compound & symmetry & case & theory & result & lab value \\
\hline
SiGe & P6$_{3}$mc, No. 186 & (0001) biaxial strain, ε = -3% & PET-OMat-S (machine-learned potential) & E(ε) − E(0) 23.07 meV atom⁻¹; average in-plane stress (tensile positive) -5.905 GPa & - \\
Li$_{2}$PbPAs & P4mm, No. 99 & - & DFT (PBEsol) & density 5.186 g/cm3; average nearest-neighbor distance 2.596 Å; unit cell dimension a 3.839 Å; c 7.103 Å; ⟨d⟩ from the Li site to its 8 NNs 2.641 Å & - \\
PtAl$_{2}$ (platinum dialuminide) & I4/mmm, No. 139 & - & PET-OMat-S (machine-learned potential) & elastic stiffness coefficient c$_{44}$ 75.01 GPa; Poisson's ratio (Hill) 0.350 & - \\
Cd$_{4}$P$_{6}$ICl & C2, No. 5 & - & DFT (r2SCAN) & V/N 23.5 Å^3/atom & - \\
ZnS (zinc sulfide) & P3m1, No. 156 & ε_[1$\bar{1}$00] = +1.6%, uniaxial & DFT (r2SCAN) & V/N 19.7 Å^3/atom & unstrained ZnS (16-layer polytype, P63mc): volume 19.78 Å³/atom (diffraction) \\
Cd$_{3}$ZnS$_{4}$ (cadmium zinc sulfide) & Cm, No. 8 & ε_[100] = -2.4%, uniaxial & DFT (r2SCAN) & hole conductivity effective mass (directional harmonic mean) 0.462 m0; E(ε) − E(0) 2.715 meV atom⁻¹; uniaxial stress σ (positive in tension) -1.393 GPa & - \\
Li$_{2}$MgSnGe$_{2}$ (lithium magnesium tin germanide) & R3m, No. 160 & (0001) biaxial strain, ε$_{∥}$ = +1.6%, ε$_{⊥}$ = 0 & optB88-vdW & computed bandgap energy 0.00 eV & - \\
CuInW$_{2}$O$_{8}$ (copper indium tungsten oxide) & P2, No. 3 & under uniaxial strain of +2% in the [001] direction, other dimensions fixed & DFT (r2SCAN) & electron effective mass 2.12 m0 & - \\